As2CaCu4 [#166] by r2SCAN+rVV10 → volume 15.6 Å^3/atom
Tc2WZr [#225] by DFT (r2SCAN) → volume 16.1 Å^3/atom
Sc2Zr [#12] by DFT (r2SCAN) → volume 24.2 Å^3/atom
As2BaCo2O8 [#148] by r2SCAN+U → volume 13.1 Å^3/atom [measured: volume = 13.08 Å³/atom (293 K, diffraction)]
CaMg14O16Zn [#139] by hybrid DFT (HSE06) → volume 9.6 Å^3/atom
LaAgTiO4 [P4/nmm] by hybrid DFT (HSE06) → volume 13.3 Å^3/atom [measured: volume = 13.31 Å³/atom (diffraction)]
CHf6 [#162] by DFT (r2SCAN) → volume 20.1 Å^3/atom
BiCa2O4 [#55] by r2SCAN+rVV10 → volume 14.1 Å^3/atom
GePdSc [#189] by DFT (r2SCAN) → volume 17.1 Å^3/atom
Ag2CaKTe4 [#107] by r2SCAN+rVV10 → volume 28.5 Å^3/atom
Ba2O6SbSc [#225] by DFT (r2SCAN) → volume 13.9 Å^3/atom
Ga11La6NbO28 [#5] by DFT (r2SCAN) → volume 13.1 Å^3/atom
CaO6U2 [#71] by DFT (r2SCAN) → volume 12.8 Å^3/atom
B2ClLaO4 [#2] by r2SCAN+rVV10 → volume 13.3 Å^3/atom [measured: volume = 13.53 Å³/atom (diffraction)]
Li2BaTe2 [P-3m1] by r2SCAN+rVV10 → volume 31.0 Å^3/atom
rutile FeF2 [P42/mnm] by hybrid DFT (HSE06) → volume 12.3 Å^3/atom [measured: volume = 12.16 Å³/atom (diffraction)]